Within DFT-LDA, body-centered cubic gold is found to have a mean atomic volume of 16.6 Å³/atom. In experiments on Au (Fm-3m), the volume is 16.96 Å³/atom (diffraction).
Within r2SCAN meta-GGA, AlWN2 (P3m1) (-1.5% equibiaxial strain in (0001)) is found to have an average DOS within approximately ±0.2 eV of the Fermi level of 0.648 states/eV per atom and a mean carrier speed at the Fermi energy of 2.427 10⁵ m/s.
PtVS4 (P2/m) was studied in PBE+D3(BJ), where its magnetization M equals 0.18 μB per atom.
Al2Ga4P3Sb3 (P-4m2) was studied in HSE06@PBE, where its calculated lowest direct band-gap energy E_dir equals 0.854 eV.
Within DFT (PBEsol), MoW2Si6 (C222) (-1% equibiaxial strain in (001)) is found to have a mean atomic volume of 13.1 Å³/atom.
antifluorite dimagnesium germanide (Fm-3m) was studied in DFT (PBE), where its calculated lowest direct band-gap energy E_dir equals 0.958 eV. When Mg2Ge (Fm-3m) is measured, the smallest direct gap is 1.64 eV.
Ni8CN (Fm-3m) was studied in MACE-MPA-0 (machine-learned potential), where its Hill-averaged shear modulus GH equals 82.22 GPa, its polycrystalline Young's modulus (Hill) equals 218.3 GPa, its elastic tensor component C11 equals 361.4 GPa, its elastic tensor component C12 equals 135.9 GPa, its elastic tensor component C44 equals 66.42 GPa and its VRH Poisson's ratio equals 0.328.
Within DFT (PBEsol), CuPd3 (Cmmm) (+1.6% equibiaxial strain in (001)) is found to have a first-shell Cu bond distance (max.) of 2.727 Å and an ε⊥ (normal to the (001) plane) of -1.298 %.
2H-carborundum (P6_3mc) (uniaxial [1-100] strain of -1%) was studied in DFT (PBE), where its strain energy equals 1.573 meV/atom and its σ_uniaxial (tensile > 0) equals -4.760 GPa.
WTaSi2C4 (P3m1) was studied in PET-OMat-S (machine-learned potential), where its formation energy per atom equals 0.12 eV per atom.
Within DFT (PBEsol), Ga3AlN3As (P3m1) is found to have a lattice constant a of 3.329 Å, a c-axis lattice parameter of 22.66 Å, a D_calc of 5.390 g/cm3 and a mean nearest-neighbor separation of 1.993 Å.
SnSiGe2 (Pmm2) (at p = 4 GPa) was studied in GFN1-xTB (tight binding) (remark: without LO-TO splitting), where its highest-frequency Γ mode without LO–TO splitting equals 369 cm^-1.